Simulation summary

Ba2Ag6S5 (space group #2) by DFT (r2SCAN) → mean atomic volume 23.3 Å3/atom
MgSb2Te4 (space group #12) by r2SCAN+rVV10 → D_calc 5.66 g/cm3, energy above the convex hull of competing phases 18 meV per atom, E_coh per atom 2.83 eV atom⁻¹
Tl2Hg7Te10 (space group #115) by DFT (PBE) → net magnetization 0.00 μB per atom
WIr2 (space group #63) by DFT (r2SCAN) → net magnetization 0.00 μB per atom
Al4Hf3S12 (space group #12) by r2SCAN+rVV10 → D_calc 3.99 g/cm3, energy above the convex hull of competing phases 41 meV per atom, E_coh per atom 5.26 eV atom⁻¹
Cu Σ5(310) with B and Ti by PBE → γ_GB -0.924 J m-2, W_sep 3.25 J m-2, GB excess volume 1.12 Å
CsHf2N3 (space group #164) by DFT (r2SCAN) → formation energy per atom -1.47 eV atom⁻¹
aluminum-doped 4H-SiC with a doping concentration of 10^17.5 cm⁻³, grown at 1200 °C and anion share 1 by r2SCAN (remark: an upper limit) → log10 of the compensating charge density in e/cm³ 12
ThCu2AsN (space group #63), (112) facet by DFT (r2SCAN) (remark: on (112), nearest to Cu) → r²SCAN barrier height E_b for dissociative chemisorption of gaseous H2 0.37 eV, energy barrier for H2 dissociation from the molecularly adsorbed state (r²SCAN) 0.53 eV, E_TS for H2 dissociation in r2SCAN 0.37 eV, r2SCAN energy of H2 fragments coadsorbed on neighboring sites 0.06 eV
Na2BaSrAs2 (space group #129) by r2SCAN+rVV10 → net magnetization 0.00 μB per atom
HfS2 (space group P63/mmc) by r2SCAN+rVV10 → net magnetization 0.00 μB per atom
lithium selenate (space group #122) by DFT (r2SCAN) → hole self-trapping energy 0.94 eV, depth of the hole polaron level 2.41 eV
monocalcium aluminate (space group #11), compare: structure by DFT (PBE) → V_atom (PBE) 11.08 Å3/atom, energy of formation calculated with the PBE functional -3.013 eV atom⁻¹; vs experiment: CaAl2O4 (P21/c): volume = 12.76 Å³/atom (diffraction), formation enthalpy = -560 kcal/mol (298 K)
Ac2HfTe5 (space group #62) by DFT (r2SCAN) → mean atomic volume 32.8 Å3/atom
ThZr3ICl3 (space group Pm) by optB86b-vdW → D_calc 5.73 g/cm3, energy above the convex hull of competing phases 176 meV per atom, DOS at E_F 0.37 per eV per atom
pseudobrookite Ga2TiO5 by DFT (r2SCAN) → D_calc 5.00 g/cm3, energy above the convex hull of competing phases 43 meV per atom, E_coh per atom 5.58 eV atom⁻¹
SnTeO5 (space group #20) by DFT (r2SCAN) → calculated minimum direct band gap 1.51 eV
CrGeTe2 (space group P4/mmm) by hybrid DFT (HSE06) → formation energy per atom -0.24 eV atom⁻¹
TbNi12B6 (space group R-3m), (02-21) surface, no spin by DFT (r2SCAN) → surface energy per unit area 2.18 J m-2
UFe2Ge2 (space group #139) by DFT (r2SCAN) → mean atomic volume 17.0 Å3/atom
BaPd2Si (space group #62) by DFT (PBEsol) → D_calc 7.08 g/cm3, DOS at E_F 0.33 per eV per atom
rosiaite-type lead metaantimonate by r2SCAN+rVV10 → formation energy per atom -1.60 eV atom⁻¹
AuNbS2 (space group P-6m2) by DFT (PBE) → formation energy per atom -0.83 eV atom⁻¹
TbNiHg (space group #63) by DFT (PBEsol) → mean atomic volume 19.5 Å3/atom
Ni3Sb3Te (space group #156), (0001) facet by RPBE → C adsorption energy (RPBE) 4.00 eV, RPBE-calculated adsorption energy E_ads for CH3 1.04 eV, ΔE_C* − ΔE_CH3* from RPBE 2.96 eV
Ag6Cr2O9 (space group #225) by r2SCAN+U → D_calc 6.14 g/cm3
Gd3Y2Pt2In (space group #121) by DFT (r2SCAN) → D_calc 9.07 g/cm3, energy above the convex hull of competing phases 8 meV per atom, E_coh per atom 5.13 eV atom⁻¹, DOS at E_F 0.78 per eV per atom
Cs3SbTe4 (space group #1) by r2SCAN+rVV10 → calculated E_gap 1.50 eV
actinium oxyfluoride (space group #216) by DD-r2SCANH with spin-orbit coupling → calculated E_gap 6.90 eV
ThUAl4 (space group F-43m) by DFT (r2SCAN) → D_calc 7.72 g/cm3, energy above the convex hull of competing phases 10 meV per atom, E_coh per atom 4.68 eV atom⁻¹, DOS at E_F 0.57 per eV per atom
BaAs4O6Te (space group #191) by r2SCAN+rVV10 → D_calc 5.46 g/cm3, energy above the convex hull of competing phases 5 meV per atom, E_coh per atom 4.38 eV atom⁻¹
PdBi2 (space group Fm-3m) by r2SCAN+rVV10 → net magnetization 0.00 μB per atom